First-principles data

## Ag2Pd5La in C2/m
r2SCAN results
lattice parameter along the a axis: 5.961 Å
length of lattice vector b: 5.960 Å
cell length c: 8.347 Å

## LiNbO3-type ZnGeO3
r2SCAN results
lattice parameter along the a axis: 5.026 Å
cell length c: 13.07 Å

## Pt3SnZrSe10 in P3m1
r2SCAN+D3(BJ) results
lattice parameter along the a axis: 3.754 Å
cell length c: 28.08 Å

## Cu2HgSnTe4 in I-42m, As substituting for Sn, 1 in 4
r2SCAN results
lattice parameter along the a axis: 6.254 Å
cell length c: 12.30 Å
avg. dopant–NN distance (4 neighbors): 2.748 Å
relative change in volume per atom: -0.736 %

## YRhBC in P4/nmm, O substituting for C, 1 in 8
r2SCAN results
lattice parameter along the a axis: 3.707 Å
cell length c: 7.665 Å
average distance from the dopant atom to the nearest neighboring atom: 1.453 Å
relative change in volume per atom: -0.489 %

## chalcopyrite AlAgS2, tin replacing silver, 1 in 8
r2SCAN results
lattice parameter along the a axis: 5.860 Å
cell length c: 10.13 Å
avg. dopant–NN distance (4 neighbors): 2.786 Å
relative change in volume per atom: 2.382 %

## Zn3PbS4 in P-43m, aluminum replacing zinc, 1 in 12
r2SCAN results
lattice parameter along the a axis: 5.710 Å
avg. dopant–NN distance (4 neighbors): 2.291 Å
relative change in volume per atom: 0.892 %

## YAu2Al3 in P6/mmm, Sn substituting for Al, 1 in 18
r2SCAN results
lattice parameter along the a axis: 5.509 Å
cell length c: 4.281 Å
avg. dopant–NN distance (8 neighbors): 2.837 Å
relative change in volume per atom: 1.354 %

## 211 MAX phase AlCr2C, rhenium replacing aluminum, 1 in 8
r2SCAN results
remark: doubtful
lattice parameter along the a axis: 2.838 Å
cell length c: 12.83 Å
avg. dopant–NN distance (12 neighbors): 2.753 Å
relative change in volume per atom: 2.736 %

## Nb3B2 in P4/mbm, In substituting for Nb (6-fold site), 1 in 18
r2SCAN results
lattice parameter along the a axis: 6.221 Å
cell length c: 3.317 Å
avg. dopant–NN distance (6 neighbors): 2.581 Å
relative change in volume per atom: 1.171 %

## Co4LaSi in Cmmm
PBEsol results
lattice parameter along the a axis: 5.046 Å
length of lattice vector b: 8.167 Å
cell length c: 3.945 Å
crystallographic density D_x: 8.226 g/cm3
mean distance to the closest neighbouring atom: 2.453 Å
average bond length from Co to its 8 closest atoms: 2.474 Å

## Ga4Al2N5As in P3m1
r2SCAN results
lattice parameter along the a axis: 3.273 Å
cell length c: 16.44 Å

## ZnSi3O7 in Cc
r2SCAN results
lattice parameter along the a axis: 6.944 Å
length of lattice vector b: 7.867 Å
cell length c: 9.155 Å

## MoTi2Sb in P4/mmm, zirconium replacing titanium, 1 in 16
r2SCAN results
lattice parameter along the a axis: 3.457 Å
cell length c: 5.846 Å
avg. dopant–NN distance (14 neighbors): 3.067 Å
relative change in volume per atom: 1.187 %

## AgYMg2 in Cmcm
r2SCAN results
lattice parameter along the a axis: 4.439 Å
length of lattice vector b: 10.42 Å
cell length c: 8.067 Å

## thortveitite-type In2Ge2O7 in C2/m, P substituting for In, 1 in 6
r2SCAN results
lattice parameter along the a axis: 6.766 Å
length of lattice vector b: 8.882 Å
cell length c: 4.844 Å
avg. dopant–NN distance (6 neighbors): 2.253 Å
relative change in volume per atom: -0.266 %

## Mo2W2SSe7 in P3m1
r2SCAN+rVV10 results
lattice parameter along the a axis: 3.290 Å
cell length c: 26.09 Å

## Hg2Cd2MgTe5 in Cm
r2SCAN results
lattice parameter along the a axis: 15.34 Å
length of lattice vector b: 4.638 Å
cell length c: 11.33 Å

## Sn3La5Cl in P63/mcm, selenium replacing chlorine, 1 in 4
r2SCAN results
lattice parameter along the a axis: 9.665 Å
cell length c: 7.006 Å
avg. dopant–NN distance (8 neighbors): 3.165 Å
relative change in volume per atom: 0.746 %

## AlCu3S4 in I-42m
r2SCAN results
lattice parameter along the a axis: 5.207 Å
cell length c: 10.56 Å

## GaAgBaGe2 in I-4m2, lead replacing gallium, 1 in 5
r2SCAN results
lattice parameter along the a axis: 4.698 Å
cell length c: 10.65 Å
avg. dopant–NN distance (4 neighbors): 2.933 Å
relative change in volume per atom: 2.774 %

## Sn3InPt2Sr2 in Cm
r2SCAN results
lattice parameter along the a axis: 11.70 Å
length of lattice vector b: 4.430 Å
cell length c: 7.711 Å
crystallographic density D_x: 8.613 g/cm3
mean distance to the closest neighbouring atom: 2.889 Å
angle between the a and c axes of the conventional cell: 90.59 degrees

## AuRhV3 in I4mm, silver replacing rhodium, 1 in 5
r2SCAN results
lattice parameter along the a axis: 3.033 Å
cell length c: 15.56 Å
avg. dopant–NN distance (13 neighbors): 2.853 Å
relative change in volume per atom: 0.753 %

## Tb2B2C3 in Cmmm
PBEsol results
lattice parameter along the a axis: 3.325 Å
length of lattice vector b: 13.18 Å
cell length c: 3.621 Å
crystallographic density D_x: 7.861 g/cm3
mean distance to the closest neighbouring atom: 1.725 Å
smallest interatomic separation: 1.335 Å
measured: a = 3.412, b = 13.699, c = 3.669 Å (single crystal, single-crystal X-ray diffraction, on the paper's own axes)